{"formula": "Ag₂Se₃", "sg": "Immm", "xc": "HSE03+SOC", "calculated energy gap [eV]": 0.0}
{"formula": "Hf2Pt2Co2ZnGa", "sg": "P-4m2", "xc": "vdW-DF2", "calculated energy gap [eV]": 0.0}
{"formula": "platinum ditelluride", "sg": "P6₃/mmc", "xc": "SCAN", "calculated energy gap [eV]": 0.0, "lab value": "PtTe2 (layered 1T, P-3m1): band gap 0.5 eV (monolayer, scanning tunneling spectroscopy)"}
{"formula": "Zn2Hg2SSe3", "sg": "P3m1", "case": "+2.4% biaxial strain in the (0001) plane, other dimensions held", "xc": "GAM", "calculated energy gap [eV]": 0.0}
{"formula": "Rb₄ZrTiP₄", "sg": "I222", "xc": "DD-RSH-CAM", "calculated energy gap [eV]": 1.6}
{"formula": "Ta₄FeP", "sg": "P4/mcc", "case": "-2.4% biaxial strain in the (001) plane", "xc": "SCAN", "calculated energy gap [eV]": 0.0}
{"formula": "fluorotribromomethane", "sg": "Pnma", "case": "at 4.5 GPa", "xc": "DD-RSH-CAM", "calculated energy gap [eV]": 5.9}
{"formula": "AgCuBi", "sg": "I4/mmm", "xc": "HSEsol", "calculated energy gap [eV]": 0.0}